When MnRh2Al3 (P4/mmm) is calculated with DFT (r2SCAN) (remark: doubtful), the modulus of rigidity (Hill average) is 100.4 GPa, the Young's modulus (Voigt–Reuss–Hill average) is 247.9 GPa, the C11 is 301.7 GPa, the C12 is 71.02 GPa, the C13 is 116.8 GPa and the C33 is 199.5 GPa.
We ran DFT (r2SCAN) on Na3LuCl6 (R3) (remark: doubtful) and found that its electron effective mass m* is 2.15 m₀.
When CrReB2 (Amm2) is calculated with HISS, the volume is 8.9 Å^3/atom.
When Pt3W (Pm-3m) is calculated with AM05, the volume is 15.0 Å^3/atom.
We ran MS2 on LaCuGaAl2 (Imm2) (remark: doubtful: it includes the strain energy of another functional's geometry) and found that its heat of formation is -0.52 eV atom⁻¹.
When Al3Sc2N5 (Imm2) is calculated with DFT (PBEsol), the bulk modulus K is 168 GPa.
We ran DFT (r2SCAN) on Rh2PdAl (P4/mmm) and found that its heat of formation is -0.48 eV atom⁻¹.
When Zn3Ca2 (P-3m1) is calculated with hybrid DFT (HSE06) (remark: doubtful: it includes the strain energy of another functional's geometry), the heat of formation is -0.14 eV atom⁻¹.
We ran DFT (r2SCAN) on Si2CGe (P-4m2) and found that its unit cell dimension a is 3.485 Å, its lattice constant c is 9.932 Å, its ρ is 3.876 g cm⁻³ and its average nearest-neighbor distance is 2.109 Å.
We ran rVV10 on TaNb2S2Se4 (P3m1) and found that its volume is 21.8 Å^3/atom.
We ran hybrid DFT (HSE06) on SrIn2SnO6 (R3) (on the lattice of CaIn2SnO6) and found that its calculated direct band gap is 3.385 eV.
We ran DFT (LDA) on Ag2SiTe3 (C2/c) (remark: doubtful: it includes the strain energy of another functional's geometry) and found that its heat of formation is 0.17 eV atom⁻¹.
When Ti2WAl3 (R-3m) is calculated with DFT (PBEsol), the product of resistivity and electron mean free path in the ab plane is 17.61 10⁻¹⁶ Ω m², the bulk resistivity × MFP, c direction is 9.180 10⁻¹⁶ Ω m², the Poisson's ratio (Voigt–Reuss–Hill average) is 0.225, the speed of sound (longitudinal, polycrystalline) is 6.638 km/s, the aggregate shear-wave velocity VS is 3.956 km/s and the θD from elastic constants is 517.4 K.
We ran rev-vdW-DF2 on NbTl2FrS4 (I-42m) (remark: doubtful: it includes the strain energy of another functional's geometry) and found that its heat of formation is -0.93 eV atom⁻¹.
We ran hybrid DFT (HSE06) on TlSe-type GaInTe2 and found that its volume is 30.7 Å^3/atom.
When ZnS (P3m1) (+0.8% biaxial strain in the (0001) plane) is calculated with SevenNet-l3i5 (machine-learned potential), the volume is 20.5 Å^3/atom. As measured, unstrained ZnS (10-layer polytype, P63mc) has a volume of 19.76 Å³/atom (diffraction).
When Al2B6N5P3 (P3m1) is calculated with DFT (PBEsol), the lowest ω_opt(Γ) (< 0 if imaginary) is 87.56 1/cm.
We ran DFT (r2SCAN) on MgMo2O4 (Fd-3m) and found that its lowest ω_opt(Γ) (< 0 if imaginary) is -538.4 1/cm.
We ran MACE-MPA-0 (machine-learned potential) on Sc2HfAg (P4/mmm) and found that its lowest ω_opt(Γ) (< 0 if imaginary) is 83.33 1/cm.
We ran DFT (PBEsol) on SrPdAg4 (P-6m2) and found that its product of resistivity and electron mean free path in the ab plane is 17.00 10⁻¹⁶ Ω m², its bulk resistivity × MFP, c direction is 12.90 10⁻¹⁶ Ω m², its Poisson's ratio (Voigt–Reuss–Hill average) is 0.314, its speed of sound (longitudinal, polycrystalline) is 4.005 km/s, its aggregate shear-wave velocity VS is 2.084 km/s and its θD from elastic constants is 255.2 K.
When MoHfS3Te (P3m1) (2 GPa) is calculated with HSE06+D3(BJ), the volume is 19.0 Å^3/atom.
We ran WC on Mn4NiCo3 (Im-3m) and found that its density of electronic states g(E) within roughly 0.2 eV on either side of the Fermi level is 0.736 states/eV per atom, its spin polarization around the Fermi energy is 71.93 % and its maximum local spin moment is 3.124 Bohr magnetons.
We ran r2SCAN+D4+SOC on MgBaN12 (F222) and found that its electron effective mass m* is 0.79 m₀.
When AlSCl (R3m) is calculated with HSE06+D3(BJ), the calculated electronic band gap is 4.86 eV.
We ran PET-OMAD-S (machine-learned potential) on IrPt3 (Pmmm) (remark: without LO-TO splitting) and found that its highest optical phonon frequency at Γ is 196 1/cm.
We ran DFT (PBEsol) on W3Ge5As (C2) and found that its density of electronic states g(E) within roughly 0.2 eV on either side of the Fermi level is 0.330 states/eV per atom, its modulus of rigidity (Hill average) is 85.04 GPa, its Young's modulus (Voigt–Reuss–Hill average) is 221.3 GPa, its Poisson's ratio (Voigt–Reuss–Hill average) is 0.301, its speed of sound (longitudinal, polycrystalline) is 4.974 km/s and its aggregate shear-wave velocity VS is 2.653 km/s.
We ran DFT (LDA) on Al7ZnBa2 (P-4m2) and found that its volume is 22.1 Å^3/atom.
We ran hybrid DFT (HSE06) on HfSnSSe3 (P3m1) (at 1.5 GPa) and found that its calculated electronic band gap is 1.18 eV.
We ran DFT (PBEsol) on CrVO4-type InPO4 (Cmcm) and found that its heat of formation is -2.03 eV atom⁻¹.
When ScMgRbCl6 (P312) is calculated with DFT (r2SCAN), the lowest ω_opt(Γ) (< 0 if imaginary) is 60.80 1/cm, the relative permittivity εr (electronic contribution, averaged over directions) is 2.561, the long-wavelength index of refraction (isotropic average) is 1.600 and the optical birefringence (extraordinary minus ordinary) is -0.088.
When AgInTe2 (R3m) is calculated with DFT (LDA), the speed of sound (longitudinal, polycrystalline) is 3.195 km/s, the aggregate shear-wave velocity VS is 1.319 km/s and the θD from elastic constants is 139.1 K. Measurements on AgInTe2 (I-42d) find a transverse speed of sound of 1.504 km/s (polycrystal, 295 K, ultrasonic pulse-echo) and a Debye temperature of 156 K (calorimetric, low-temperature heat capacity). Measurements on AgInTe2 (diamond-like, I-42d) find a longitudinal speed of sound of 3.159 km/s (ceramic, ultrasonic resonance interference).
When Al4InN5 (Imm2) is calculated with r2SCAN+SOC (remark: doubtful: it includes the strain energy of another functional's geometry), the heat of formation is -1.27 eV atom⁻¹.